Task: estimate the HSEsol result for anti-K2NiF4-type Ca₄P₂O.
Answer: calculated smallest direct gap 2.267 eV

Q: What does DSH give for RbAgSc₂S₄ (space group P6̄m2)?
A: The calculated smallest direct gap is 3.962 eV.

Q: What does RS-DDH+SOC give for Fr2NaTlF6 (space group Fm-3m)?
A: The calculated smallest direct gap is 7.322 eV.

Task: estimate the HSE result for NaLi₂BrI₂ (space group I4/mmm) (at 1 GPa).
Answer: calculated smallest direct gap 5.244 eV

Task: estimate the HSE06+D3(BJ) result for HfSnPtSe₆ (space group Cm) (on the lattice of TiSnPtSe6).
Answer: calculated smallest direct gap 1.216 eV

Q: What does r²SCAN give for InGa₄PAs₄ (space group R3m)?
A: The calculated smallest direct gap is 0.511 eV.

Task: estimate the HSE result for Na2GeBr4 (space group Cmmm).
Answer: calculated smallest direct gap 3.892 eV

Task: estimate the DD-r2SCANH result for Na₂TaBiO₆ (space group R3) (+0.8% biaxial strain in the (0001) plane).
Answer: calculated smallest direct gap 3.517 eV

Measurements on ZrO2 (tetragonal, P42/nmc) find a smallest direct gap of 5.87 eV (film, nanostructure, 5 nm layers in Al2O3 nanolaminate, Al2O3 absorption subtracted, optical transmission and reflection).
Task: estimate the HSE result for t-zirconia (at 20 GPa).
Answer: calculated smallest direct gap 5.880 eV

Task: estimate the optB88-vdW result for tellurium trioxide (TeO₃) (space group Pnna).
Answer: calculated smallest direct gap 1.587 eV

Q: What does mTASK give for InGa₂AlSb₄ (space group I4̄) (+3% uniaxial strain along [110], other dimensions held)?
A: The calculated smallest direct gap is 0.833 eV.

Q: What does r2SCAN+D3(BJ) give for magnesium indium selenide (MgIn₂Se₄) (space group I4̄2m)?
A: The calculated smallest direct gap is 1.538 eV.

Task: estimate the HISS result for BaBO₃ (space group P1) (at 1.5 GPa).
Answer: calculated smallest direct gap 6.604 eV

Task: estimate the HISS result for magnesium tetraphosphide (MgP₄) (space group P2₁/c).
Answer: calculated smallest direct gap 1.598 eV

Q: What does GGA-PBEsol give for LiScAuAl (space group F4̄3m)?
A: The calculated smallest direct gap is 1.185 eV.

Q: What does HISS+SOC give for MoSSe (space group P3m1)?
A: The calculated smallest direct gap is 1.300 eV.

In the lab, Sb2S3 (Pnma) shows a smallest direct gap of 1.72 eV (single crystal, optical absorption).
Task: estimate the DSH result for antimony trisulfide (Sb₂S₃) (space group P1̄).
Answer: calculated smallest direct gap 2.869 eV

Task: estimate the RS-DDH result for cyanogen (C₂N₂) (space group Pbca) (at 3 GPa).
Answer: calculated smallest direct gap 7.310 eV

Task: estimate the HSE result for strontium aluminum niobate (Sr₂AlNbO₆) (space group P4/mmm) (remark: doubtful: the cell's symmetry or starting geometry may have kept it from a lower structure).
Answer: calculated smallest direct gap 2.513 eV

Task: estimate the HSE result for YInSe₂ (space group R3m).
Answer: calculated smallest direct gap 2.336 eV

Q: What does AM05 give for SrBa₂Br₅Cl (space group Cm)?
A: The calculated smallest direct gap is 4.620 eV.

Q: What does HSE give for MgCdH₂O₂F₂ (space group Pm)?
A: The calculated smallest direct gap is 4.793 eV.

Task: estimate the HSE06+D3(BJ) result for GeBiTe₃ (space group R3̄) (+4.5% uniaxial strain along [1-100]).
Answer: calculated smallest direct gap 0.461 eV, energy relative to the unstrained cell 8.778 meV/atom and uniaxial stress, positive in tension 1.948 GPa

Task: estimate the r2SCANh result for In2Al3As3P2 (space group Imm2).
Answer: calculated smallest direct gap 2.080 eV

Task: estimate the GW (G0W0@r2SCAN) result for ZrGe2C3 (space group Imm2) (on the lattice of ZrSi2C3).
Answer: calculated smallest direct gap 1.059 eV

Q: What does HSE give for ScAl₂N₃ (space group I4̄m2) (-2.25% uniaxial strain along [100])?
A: The calculated smallest direct gap is 3.523 eV.

Task: estimate the GW (G0W0@r2SCAN) result for CaCu₂SiS₄ (space group I4̄2m) (+1.6% uniaxial strain along [100]).
Answer: calculated smallest direct gap 2.809 eV

Q: What does HSE06+D3(BJ) give for CuH4WNS4 (space group I-4)?
A: The calculated smallest direct gap is 2.860 eV and the hole mass (harmonic mean over directions) is 1.496 m_e.

Q: What does HSE06+D3(BJ) give for ScBiSb2Se2Te4 (space group Pm)?
A: The calculated smallest direct gap is 1.195 eV.

In experiments on CdZn3O4 (alloy, P63mc), the band gap is 2.46 eV (film, near-band-edge luminescence).
Task: estimate the r²SCAN result for CdZn₃O₄ (space group Amm2).
Answer: calculated smallest direct gap 0.735 eV

Q: What does HSE give for Ag2ZnSiS3Se (space group Cm)?
A: The calculated smallest direct gap is 2.117 eV.

Task: estimate the HISS result for Hg3ZnSTe3 (space group R3m) (+2.4% biaxial strain in the (11-20) plane).
Answer: calculated smallest direct gap 0.667 eV, energy relative to the unstrained cell 9.087 meV/atom and mean in-plane stress, positive in tension 1.983 GPa